First-principles data

## Mo1 S2 Se4 Ta2 (#156)
MS0 results
R(589 nm): 32.38 %
n at 589 nm: 3.563
extinction coefficient k at 589 nm: 0.506
n at 193 nm: 2.108
extinction coefficient k at 193 nm: 2.364

## Cl4 Sb4 Se3 Te1 (#156), ε$_{biax}$ = -2.4% in the (0001) plane
TASK results
average electron effective mass: 0.29 m_0

## C1 Ge1 Sn1 (#22)
PET-OMat-S (machine-learned potential) results
relative energy vs. I41md ordering: 1.893 meV atom⁻¹

## Ag1 Ca1 Sb1 (#187)
PBEsol results
compression modulus: 50 GPa

## C$_{16}$H$_6$S$_6$ (#15), under 3 GPa pressure
EV93 results
reciprocal of the direction-averaged inverse hole effective mass: 1.127 m_0

## Ga1 N1 (#160)
PBEsol results
volume per atom: 11.4 A^3/atom
measured: Ga1 N1 (P63mc): volume = 11.52 Å³/atom (diffraction)

## As1 Cd6 Cs3 P5 Rb3 (#157), uniaxially strained by -2.25% along [1$\bar{1}$00]
PBEsol results
remark: doubtful: the gap is so narrow that the bands may be crossed or inverted
theoretical direct band gap: 0.102 eV

## Co1 Mn3 Ni4 (#123), ε$_{biax}$ = -3% in the (001) plane
PBEsol results
ε$_⊥$ (normal to the (001) plane): 2.998 %

## Al4 Ca2 Ga3 Ni1 (#115)
PBEsol results
volume per atom: 18.6 A^3/atom

## Sc2SnO (P63/mmc)
MACE-MPA-0 (machine-learned potential) results
volume per atom: 17.2 A^3/atom

## F5 Pd1 Sr1 (#71), in the unit cell of CaPdF$_5$
PBEsol+DMFT results
theoretical electronic band gap: 0.00 eV

## Li5 O1 P1 (#123)
LDA results
volume per atom: 10.7 A^3/atom

## La2Au6Al (P-3m1)
LDA results
remark: doubtful
DOS near E$_F$ (about ±0.2 eV): 0.415 states/eV per atom

## NpO2F2 (R-3m), +3% uniaxial strain along [11-20]
HSE06+D3(BJ) results
theoretical electronic band gap: 3.44 eV

## S4 Se4 Sn3 Ti1 (#10)
LDA results
DOS near E$_F$ (about ±0.4 eV): 0.206 states/eV per atom

## CrVO4-type GaPO4 (Cmcm)
PBEsol results
G$_H$: 75.67 GPa
E$_{VRH}$: 185.8 GPa
Poisson's ratio (Voigt–Reuss–Hill average): 0.228
longitudinal wave velocity of the polycrystalline aggregate: 6.992 km/s
polycrystalline transverse sound velocity: 4.151 km/s

## CuAu-I ordered In$_{0.5}$Ga$_{0.5}$As (#115)
PBEsol results
volume per atom: 25.4 A^3/atom

## Cu16 Rh4 Ta3 Ti1 (#215), under 6 GPa pressure
PBEsol results
DOS near E$_F$ (about ±0.4 eV): 0.468 states/eV per atom

## Co5 Cu2 Ru1 (#187)
MACE-MPA-0 (machine-learned potential) results
volume per atom: 11.7 A^3/atom

## ordered Ga$_{0.5}$In$_{1.5}$NSb (#6)
rev-vdW-DF2 results
enthalpy of formation: 0.03 eV atom⁻¹

## Fe1 Ga1 Si1 (#12)
AM05 results
DOS near E$_F$ (about ±0.2 eV): 0.695 states/eV per atom
near-E$_F$ spin polarization: -22.20 %
maximum spin magnetic moment on a single atom: 0.338 μB

## Hf1 O2 (#60), uniaxially strained by +0.75% along [001]
PBEsol results
remark: doubtful: two programs disagree under PBEsol
reciprocal of the direction-averaged inverse hole effective mass: 2.635 m_0

## GeI3 (R-3), +3% biaxial strain in the (10-10) plane
PBEsol+D3 results
volume per atom: 40.6 A^3/atom

## Ca1 Cl4 I2 Rb1 V1 (#5), ferromagnetic configuration
HSE06 results
maximum spin magnetic moment on a single atom: 1.906 μB

## BiGa2AlN4 (I-4)
SevenNet-l3i5 (machine-learned potential) results
remark: without LO-TO splitting
highest Γ-point phonon frequency: 615 1/cm

## Ca3STe2 (P-3m1)
HSE06 results
average electron effective mass: 0.36 m_0

## Ga1 Hf1 N4 Zr2 (#10)
SevenNet-l3i5 (machine-learned potential) results
lowest optical phonon frequency at Γ (imaginary shown as negative): 47.11 1/cm

## Al1 Cu1 Ir1 Nb1 (#131)
r2SCAN results
R(589 nm): 50.26 %
n at 589 nm: 3.612
extinction coefficient k at 589 nm: 2.789
n at 193 nm: 1.834
extinction coefficient k at 193 nm: 2.582

## Co3 Ge4 La2 Ru1 (#115)
WC results
total magnetic moment per atom: 0.11 μB/atom

## ordered Sn$_3$CdTe$_{0.5}$Se$_{3.5}$ (#139)
PET-OMAD-S (machine-learned potential) results
enthalpy of formation: -0.42 eV atom⁻¹

## Cu5 S7 Sn2 (#5), ε$_{biax}$ = +1.2% in the (100) plane
PBEsol results
volume per atom: 19.4 A^3/atom
measured: unstrained Cu5 S7 Sn2 (C2): volume = 19.59 Å³/atom (293 K, diffraction)

## Al5 Co1 Nb1 Ru5 (#119)
HSEsol+SOC results
DOS near E$_F$ (about ±0.4 eV): 0.326 states/eV per atom